DFT results

## CsYSe₂ (P-3m1)
WC results
calculated smallest direct gap: 2.011 eV

## CuPt-type In₀.₅Al₀.₅P, pressure: 4 GPa
HSE results
calculated smallest direct gap: 2.720 eV
expt.: In0.5Al0.5P (alloy, F-43m): smallest direct gap 2.69 eV (film, 5 K)

## In₂Al₂PAs₃ (P-4m2), ε_biax = +2% in the (110) plane, all other strains zero
HSE12 results
calculated smallest direct gap: 1.633 eV
energy relative to the unstrained cell: 9.519 meV/atom
mean in-plane stress, positive in tension: 2.955 GPa

## ZrTiGe₂O₈ (Immm)
HSE results
calculated smallest direct gap: 3.067 eV

## rutile GeO2 (P42/mnm), -0.75% biaxial strain in the (110) plane
HSE results
calculated smallest direct gap: 3.947 eV
expt.: unstrained GeO2 (rutile, P42/mnm): band gap 4.68 eV (10 K, optical absorption)

## BiSbIn₂O₆ (Pmn2₁), +1% [001] uniaxial strain
HSE results
calculated smallest direct gap: 3.169 eV

## BaMgS₂O₈ (R-3), biaxially strained by +2.4% in the (10-10) plane
MN12-L results
calculated smallest direct gap: 6.593 eV

## GaBNAs (P-6m2), pressure: 1 GPa
r2SCAN+D3(BJ) results
calculated smallest direct gap: 0.411 eV